When Ni7Sc2O10 (P-1) is calculated with r2SCAN+U, the theoretical density is 5.80 g/cm^3 and the energy relative to competing phases is 58 meV/atom.
When TiW2Au (P42/mmc) is calculated with DFT-r2SCAN, the theoretical density is 15.79 g/cm^3, the energy relative to competing phases is 368 meV/atom, the energy of cohesion is 5.89 eV per atom and the N(E_F) is 1.00 per eV per atom.
When hexagonal scandium molybdenum nitride Sc₃Mo₄N₈ (P6₃/mmc, No. 194) is calculated with DFT-r2SCAN, the computed band gap is 0.00 eV.
When cubic lutetium sulfide Lu₂S₃ (Ia3̄, No. 206) is calculated with DFT-r2SCAN, the rigidity modulus is 32 GPa and the Young's modulus E is 84 GPa.
We ran DFT-HSE06 on CuAu-ordered CuInS₂ and found that its computed band gap is 1.13 eV. In experiments on CuInS2 (phase not stated), the band gap is 1.55 eV (single crystal, 4.2 K, free exciton A energy plus exciton binding energy, photoluminescence).
We ran DFT-r2SCAN on cubic niobium oxide NbO (Pm3̄m, No. 221) and found that its rigidity modulus is 157 GPa and its Young's modulus E is 393 GPa.
We ran DFT-HSE06 on AlN (Pbca) and found that its computed direct band gap is 5.30 eV. Experimentally, AlN (F-43m) has a smallest direct gap of 5.93 eV (film, spectroscopic ellipsometry).
When trigonal CsAlTaSi₂N₅ (P3m1, No. 156) is calculated with r2SCAN+rVV10, the theoretical density is 3.74 g/cm^3, the energy relative to competing phases is 81 meV/atom, the energy of cohesion is 5.88 eV per atom and the N(E_F) is 0.21 per eV per atom.
When Mn5Co8Ir2Si5 (I4/m) is calculated with DFT-r2SCAN, the theoretical density is 9.22 g/cm^3, the energy relative to competing phases is 1 meV/atom, the energy of cohesion is 5.10 eV per atom and the N(E_F) is 0.25 per eV per atom.
When rhombohedral AgAlSiO₄ (R3c, No. 161) is calculated with DFT-HSE06, the computed band gap is 4.21 eV.
When the (001) surface of SnMoO4F2 (P-1) is calculated with r2SCAN+rVV10, the semilocal ionization energy is 9.93 eV and the semilocal EA is 6.15 eV.
When Mn2TaSi (Fm-3m) is calculated with r2SCAN+rVV10, the rigidity modulus is 132 GPa and the Young's modulus E is 340 GPa.
When monoclinic Zn₂Ge₂AsP₃ (C2, No. 5) is calculated with a fit to the RPA's screening (on r2SCAN's bands), the screening parameter μ is 1.24 Å⁻¹.
We ran DFT-HSE06 on triclinic Al₈V₇O₂₄(BO₃)F (P1, No. 1) and found that its theoretical density is 3.45 g/cm^3 and its energy relative to competing phases is 85 meV/atom.
We ran r2SCAN+rVV10 on KPb5LuO12 (C2/m) and found that its theoretical density is 7.83 g/cm^3, its energy relative to competing phases is 42 meV/atom and its energy of cohesion is 4.37 eV per atom.
We ran r2SCAN+rVV10 on CsPr3CTe3 (P63/m) (remark: 4f moments left out) and found that its net magnetic moment μ is 0.00 μB per atom.